Compound, Symmetry, System, Functional, Remark, Result, experiment
Na₂Ba, "P6₃/mmc, #194", -, PET-OMAD-S (machine-learned potential), -, "elastic stiffness c44 1.17 GPa; νH 0.389; longitudinal wave speed cL in a polycrystal 1.942 km s⁻¹; speed of sound (shear waves, polycrystal) 0.828 km s⁻¹; Debye temperature (elastic) 79.10 K", -
In₄NP₂As, "P-4m2, #115", -, CAM-B3LYP, -, computed band-gap energy 2.8 eV, -
BaLa₂Se₄, "Fd-3m, #227", -, mTASK, -, me* 0.87 m0, -
Rb₂PtO₂, "Immm, #71", -, DD-RSH-CAM, -, computed band-gap energy 4.8 eV, -
K₃NbSe₄, "I-43m, #217", -, DFT-PBEsol, -, me* 0.94 m0, -
CoAlGe, P4/nmm, "+2% biaxial strain in the (110) plane, other dimensions held", DFT-HSE06, -, lowest optical phonon frequency at Γ (imaginary shown as negative) 137.2 cm-1, -
BAl₃SbAs₃, "P3m1, #156", -, PET-OMAD-S (machine-learned potential), -, formation energy from the elements 0.0 eV/atom, -
AlIn₂Se₂S₂, "C2/m, #12", -, AM05, -, electronic density of states near the Fermi level (within about 0.2 eV) 0.228 states/eV per atom, -
TiAlSb, P4/nmm, on the lattice of TiGaSb, DFT-r2SCAN, -, electronic density of states near the Fermi level (within about 0.2 eV) 0.764 states/eV per atom; direction-averaged Drude plasma frequency 4.403 eV; intraband plasma energy for polarisation parallel to the basal plane 4.892 eV; unscreened plasma frequency along c 3.208 eV; ρ0λ averaged over transport directions 11.55 10⁻¹⁶ Ω m²; basal-plane ρλ 9.830 10⁻¹⁶ Ω m², -
TiRuZnSn, "I-4m2, #119", -, LAK, -, formation energy from the elements -0.2 eV/atom, -
Cd₅SSe₄, "I-4, #82", -, DFT-PBEsol, -, bulk modulus B0 54 GPa, -
Cs₂MgI₂Cl₂, "I4/mmm, #139", -0.75% uniaxial deformation along [100], r2SCAN+D3(BJ)-ATM, without LO-TO splitting, highest optical phonon frequency at Γ 217 cm-1, -
B₇N₄As₃, "I-4m2, #119", cell parameters taken from B₇N₄P₃, optB88-vdW, doubtful: the gap is so narrow that the bands may be crossed or inverted, computed minimum direct band gap 0.066 eV, -
ScAgO₂, "P6₃/mmc, #194", at p = 12 GPa, DFT-HSE06, -, computed minimum direct band gap 4.095 eV, -
BeZn3Te4, P-43m, +1.5% biaxial strain in the (001) plane, DFT-HSE06, -, computed minimum direct band gap 2.551 eV, -
SnSi₃, "Cmcm, #63", -, PET-OMAD-S (machine-learned potential), -, Debye temperature (elastic) 363.5 K, -
Mg₂ZnCdPt₂O₈, "Imm2, #44", -, mBJ, -, computed band-gap energy 2.4 eV, -
HfPd₃, "Pm-3m, #221", -, HSEsol, without LO-TO splitting, highest optical phonon frequency at Γ 210 cm-1, -
IrB, "P6₃/mmc, #194", -, r2SCAN+SOC, -, atomic volume 10 Å^3/atom, -
GaAl₂P₂Sb, "I-4m2, #119", -, PET-OMat-S (machine-learned potential), without LO-TO splitting, highest optical phonon frequency at Γ 393 cm-1, -
Y₂ZnNi₃, "R-3m, #166", -, MS1, -, formation energy from the elements -0.4 eV/atom, -
Mg₄SnSiO₈, "P3m1, #156", -, PET-OMAD-S+D3(BJ) (machine-learned potential), -, bulk modulus B0 115 GPa, -
Ta₆C₅, "C2/m, #12", -, DFT-r2SCAN, without LO-TO splitting, highest optical phonon frequency at Γ 719 cm-1, -
PbCd₂SeTe₂, "Cm, #8", -, DFT (LDA), -, harmonic average of the effective mass of holes over crystal directions 0.570 m0, -
Ta₄C₃Si, "Pmm2, #25", -, DFT-HSE06, -, formation energy from the elements -0.1 eV/atom, -
IrRhZnGa, "F-43m, #216", -, vdW-DF-C09, -, atomic volume 14 Å^3/atom, -
PbO, Pnma, -, rVV10, -, atomic volume 20 Å^3/atom, PbO (P4/nmm): volume = 19.84 Å³/atom (diffraction)
PbCdSn2Te2Se2, Pmmm, -, r2SCAN+rVV10, -, atomic volume 29 Å^3/atom, -
Ba₂CaScSb₂, "P-4m2, #115", -, HISS, -, lowest optical phonon frequency at Γ (imaginary shown as negative) 48.41 cm-1, -
Sc₂ZnSiO₆, "R3, #146", -, DD-r2SCANH, -, computed band-gap energy 6.9 eV, -
ZrSSe, "Pnma, #62", -, DFT-HSE06, -, computed minimum direct band gap 1.520 eV, -
Mg3ZnO4, Cmmm, "+2% biaxial strain in the (001) plane, other dimensions held", SCAN+rVV10, -, "total energy per atom referenced to zero strain 9.773 meV per atom; average in-plane normal stress (+ tensile, − compressive) 8.254 GPa", -